Simulation summary

xenotime YPO$_4$ was studied in G0W0+BSE, where its E$_B$ of the lowest-lying direct exciton equals 1.011 eV, its first bright exciton energy E$_X$ equals 8.053 eV and its n$_{BSE}$(589 nm) equals 1.779. In the lab, it shows a refractive index of 1.72. AgBC$_4$N$_4$ (P$\bar{4}$3m) was studied in HSE06+BSE, where its E$_B$ of the lowest-lying direct exciton equals 1.909 eV, its first bright exciton energy E$_X$ equals 4.273 eV and its n$_{BSE}$(589 nm) equals 1.733. CsRbAs2F8 (C2) was studied in HSE06+BSE, where its E$_B$ of the lowest-lying direct exciton equals 2.210 eV, its first bright exciton energy E$_X$ equals 4.052 eV and its n$_{BSE}$(589 nm) equals 1.606. NaLiSrSiO$_4$ (I$\bar{4}$) (-2% equibiaxial strain in (001)) was studied in G0W0+BSE, where its E$_B$ of the lowest-lying direct exciton equals 0.762 eV and its n$_{BSE}$(589 nm) equals 1.746. Fr$_2$AgBiBr$_6$ (Fm$\bar{3}$m) was studied in HSE06+BSE, where its E$_B$ of the lowest-lying direct exciton equals 0.444 eV and its n$_{BSE}$(589 nm) equals 2.532. Sc$_6$YGaO$_{12}$ (R$\bar{3}$) was studied in HSE06+BSE, where its E$_B$ of the lowest-lying direct exciton equals 0.772 eV, its first bright exciton energy E$_X$ equals 5.476 eV and its n$_{BSE}$(589 nm) equals 2.091. Within HSE06+BSE, Zn2SCl2 (P-3m1) is found to have an E$_B$ of the lowest-lying direct exciton of 0.410 eV, a first bright exciton energy E$_X$ of 2.802 eV and a n$_{BSE}$(589 nm) of 2.460. ZnSnF$_6$ (R$\bar{3}$) (+3% equibiaxial strain in (0001)) was studied in HSE06+BSE, where its E$_B$ of the lowest-lying direct exciton equals 1.233 eV and its n$_{BSE}$(589 nm) equals 1.538. InNbO$_4$ (Cmcm) was studied in HSE06+BSE, where its E$_B$ of the lowest-lying direct exciton equals 0.666 eV and its n$_{BSE}$(589 nm) equals 2.026. LaHBrI (R3m) was studied in HSE06+BSE (remark: doubtful), where its E$_B$ of the lowest-lying direct exciton equals 0.738 eV, its first bright exciton energy E$_X$ equals 3.820 eV and its n$_{BSE}$(589 nm) equals 2.298. Within HSE06+BSE, wolframite-type MgWO$_4$ (-0.8% equibiaxial strain in (001)) is found to have an E$_B$ of the lowest-lying direct exciton of 1.063 eV, a first bright exciton energy E$_X$ of 4.069 eV and a n$_{BSE}$(589 nm) of 2.213. As measured, unstrained MgWO4 (P2/c) has a refractive index of 2.167 (at 1064 nm, greatest principal value, prisms). Within HSE06+BSE, Rb$_4$H$_2$O$_2$BrCl (Pm) is found to have an E$_B$ of the lowest-lying direct exciton of 1.109 eV, a first bright exciton energy E$_X$ of 3.976 eV and a n$_{BSE}$(589 nm) of 1.707. Al$_4$CO$_4$ (I$\bar{4}$) was studied in G0W0+BSE, where its E$_B$ of the lowest-lying direct exciton equals 0.525 eV, its first bright exciton energy E$_X$ equals 5.721 eV and its n$_{BSE}$(589 nm) equals 1.810. As measured, Al4CO4 (orthorhombic) has a refractive index of 1.985 (at 589 nm, least principal value). KLaCs2I6 (R3) was studied in G0W0+BSE (remark: doubtful), where its E$_B$ of the lowest-lying direct exciton equals 1.642 eV, its first bright exciton energy E$_X$ equals 4.346 eV and its n$_{BSE}$(589 nm) equals 1.796. K$_3$HCl$_2$ (P$\bar{3}$m1) was studied in HSE06+BSE, where its E$_B$ of the lowest-lying direct exciton equals 1.640 eV, its first bright exciton energy E$_X$ equals 3.637 eV and its n$_{BSE}$(589 nm) equals 1.792. Sc$_2$O$_2$S (P$\bar{3}$m1) (uniaxial strain ε = -1.5% along [0001]) was studied in G0W0+BSE, where its E$_B$ of the lowest-lying direct exciton equals 0.309 eV and its n$_{BSE}$(589 nm) equals 2.375. ScGaAl$_2$N$_4$ (P3m1) (at 3 gigapascals) was studied in HSE06+BSE, where its E$_B$ of the lowest-lying direct exciton equals 0.357 eV, its first bright exciton energy E$_X$ equals 3.929 eV and its n$_{BSE}$(589 nm) equals 2.413. NaLi$_3$B$_2$F$_{10}$ (C2/m) (+1% equibiaxial strain in (001)) was studied in G0W0+BSE, where its E$_B$ of the lowest-lying direct exciton equals 2.253 eV, its first bright exciton energy E$_X$ equals 10.35 eV and its n$_{BSE}$(589 nm) equals 1.316.